Crystal & Space group & Functional & Remark & E$_f$ [eV/atom] & expt. \\
\hline
boron phosphide & P6$_3$/mmc & r2SCAN+rVV10 & - & -0.08 & BP (F-43m): formation enthalpy -115.5 kJ/mol (298 K, fluorine combustion calorimetry) \\
CdSnHg$_2$S$_4$ & Pmmm & r2SCAN meta-GGA & doubtful & -0.32 & - \\
CuGeO$_2$ & Cm & rev-vdW-DF2 & - & -0.87 & - \\
Hg$_7$Se$_2$Te$_5$ & R3m & r2SCAN meta-GGA & - & -0.19 & - \\
zirconium diselenide & P2$_1$/c & optB88-vdW & - & -1.31 & - \\
LiAgCo2O4 & C2/m & r2SCAN meta-GGA & doubtful: it includes the strain energy of another functional's geometry & -1.24 & - \\
bismuth telluride chloride & P6$_3$mc & PET-MAD-S 1.6+D3(BJ) (machine-learned potential) & - & -0.73 & formation enthalpy -165 kJ/mol (give or take 0.023, at 298 K, from vapour pressures) \\
zircon-type scandium orthophosphate & I4$_1$/amd & DFT (PBEsol) & - & -3.03 & - \\
Pt$_2$In$_3$ & P$\bar{3}$m1 & PET-OMat-S (machine-learned potential) & - & -0.47 & - \\
PbSrHfSnO6 & P4/mmm & DFT (PBE) & - & -2.33 & - \\
Ge$_2$N$_2$O & Imm2 & DFT (PBE) & - & -0.50 & - \\
MgSnS$_2$ & P4/mmm & revPBE & - & -0.75 & - \\
Pb$_3$ZrSn$_2$O$_9$ & P4mm & MACE-MPA-0 (machine-learned potential) & doubtful: it includes the strain energy of another functional's geometry & -1.87 & - \\
WTiO$_4$ & Cmmm & DFT (PBE) & - & -2.40 & - \\
RuRhCo2 & P4/mmm & DFT (PBEsol) & - & 0.15 & - \\
Sn$_3$SiO$_8$ & P3m1 & MACE-MPA-0 (machine-learned potential) & - & -1.71 & - \\
GaB2P3 & I-4m2 & DFT (PBE) & - & -0.23 & - \\
hexagonal indium(III) nitride & - & r2SCAN meta-GGA & - & -0.10 & formation enthalpy -17 kJ/mol (298 K, Barin thermochemical tables) \\
CaRu$_2$P$_2$ & I4/mmm & r2SCAN meta-GGA & - & -1.01 & - \\
Sn$_4$ZnS$_5$ & I4/mmm & PET-OMAD-S (machine-learned potential) & - & -0.46 & - \\
TiTaW$_2$ & P4/mmm & DFT (PBEsol) & - & -0.01 & - \\
NaCaBO$_3$ & C2/c & DFT (PBEsol) & - & -2.59 & - \\
In$_2$GaAlSe$_6$ & P$\bar{6}$m2 & r2SCAN meta-GGA & - & -0.61 & - \\
Ta3NbO10 & Pm & MACE-MPA-0 (machine-learned potential) & doubtful & -2.96 & - \\
Li$_2$AgSbBr$_6$ & Fm$\bar{3}$m & DFT (PBEsol) & - & -0.79 & - \\
NbCu$_5$ & R$\bar{3}$c & DFT (PBE) & - & 0.14 & - \\
TiAsCl & P3m1 & DFT-LDA & - & -1.06 & - \\
SnHf3C2Ge2 & P3m1 & DFT (PBE) & - & -0.05 & - \\
Mo$_6$MnSe$_8$ & R$\bar{3}$ & MACE-MPA-0 (machine-learned potential) & - & -0.46 & - \\
CoB$_2$O$_4$F & P3$_2$ & PBE+U & - & -2.30 & - \\
tantala & Pmmn & DFT (PBEsol) & - & -2.90 & Ta2O5 (β, orthorhombic): formation enthalpy -2047.3 kJ/mol \\
Pb$_2$SbNbO$_6$ & Amm2 & DFT-LDA & doubtful: it includes the strain energy of another functional's geometry & -1.90 & - \\